Computed values

According to r2SCAN, TlCu5Se3 (space group P1) has a volume per atom of 18.6 Å³/atom. At the HSE06 level, SnRbTeCl (space group #31) shows a volume per atom of 35.8 Å³/atom. Experiment gives WNa3O4Cl (P4/nmm) a volume of 16.83 Å³/atom (293 K, diffraction). According to r2SCAN, WNa3O4Cl (space group #129) has a volume per atom of 16.4 Å³/atom. Experimentally, RbGeBr3 (Pna21) has a volume of 34.80 Å³/atom (diffraction). At the r²SCAN+rVV10 level, RbGeBr3 (space group #11) shows a volume per atom of 33.8 Å³/atom.